## ScRuP (P-62m), +1% biaxial strain in the (0001) plane
PET-OMAD-S (machine-learned potential) results
elastic strain energy: 2.974 meV atom⁻¹
mean in-plane stress σ∥ (positive = tensile): 3.187 GPa

## LiTlSn2As4 (I-4, No. 82), at 3 gigapascals
GLLB-SC results
calculated Eg: 0.45 eV

## Sr2RuTiO6 (P4/mmm, No. 123), (001) plane strained biaxially by +1.6%
DFT (PBEsol) results
remark: doubtful
maximum local spin moment: 0.339 Bohr magnetons

## wurtzite InAs (P63mc)
DFT (PBEsol) results
mean NN distance: 2.636 angstrom
lattice parameter along the a axis: 4.298 angstrom
lattice constant c: 7.063 angstrom
average nearest-neighbor distance at the 4-coordinate In site: 2.638 angstrom
expt.: a = 4.274 Å (wurtzite)

## Al4Se3S (P3m1, No. 156)
PBE+D3(BJ) results
lattice parameter along the a axis: 3.684 angstrom
lattice constant c: 16.16 angstrom
mass density: 3.294 g/cm^3
mean NN distance: 2.418 angstrom
shortest Se–neighbor distance in the first coordination shell: 2.439 angstrom
longest Se–neighbour distance in the first coordination sphere: 2.440 angstrom

## VCoSi (F-43m, No. 216), +2% [001] uniaxial strain
DFT (PBE) results
mass density: 5.716 g/cm^3
mean NN distance: 2.353 angstrom
shortest Co–neighbor distance in the first coordination shell: 2.353 angstrom
longest Co–neighbour distance in the first coordination sphere: 2.353 angstrom
average lateral strain: -0.563 %

## V2W2Se7Te (P3m1, No. 156)
DFT-LDA results
remark: doubtful: it includes the strain energy of another functional's geometry
enthalpy of formation: -0.59 eV atom⁻¹

## EuSrO2 (P2/m, No. 10), +3.6% [001] uniaxial strain
DFT (PBE) results
longest O–neighbour distance in the first coordination sphere: 2.626 angstrom
average lateral strain: -0.790 %

## TaNb2PO10 (P4mm, No. 99)
DFT (PBE) results
harmonic mean of the directional hole effective masses: 1.502 m0

## NiAl (R-3m), +1.6% biaxial strain in the (0001) plane
PET-OMat-S (machine-learned potential) results
elastic strain energy: 4.588 meV atom⁻¹
mean in-plane stress σ∥ (positive = tensile): 3.547 GPa

## 1T-HfSe2 (P-3m1)
optB88-vdW results
stiffness matrix element C33: 39.37 GPa
stiffness matrix element C44: 10.27 GPa
VRH Poisson's ratio: 0.233

## PbSrHfTiO6 (F-43m)
PBEsol+U results
volume: 13.0 Å³/atom

## lanthanum(III) oxide (La2O3) (P6/mmm, No. 191), (0001) plane strained biaxially by +2%
DFT (PBEsol) results
volume: 23.1 Å³/atom
expt.: unstrained La2O3 (Ia-3): volume = 18.62 Å³/atom (diffraction)

## Eu2Pd2In (C2/c)
PBE+U results
lattice parameter along the a axis: 10.44 angstrom
length of lattice vector b: 6.018 angstrom
lattice constant c: 8.394 angstrom
lattice parameter β (conventional cell): 104.2 deg
expt.: a = 10.357 Å (X-ray diffraction, on the paper's own axes)

## LuInGa2O6 (R3, No. 146)
PBEsol+D3 results
remark: doubtful
harmonic mean of the directional hole effective masses: 2.843 m0

## Sr3Hf2SnO9 (P4/mmm, No. 123), +3.6% shear, axes [110] and [001]
PET-MAD-S 1.6+D3(BJ) (machine-learned potential) results
elastic strain energy: 4.789 meV atom⁻¹
tangential stress: 3.119 GPa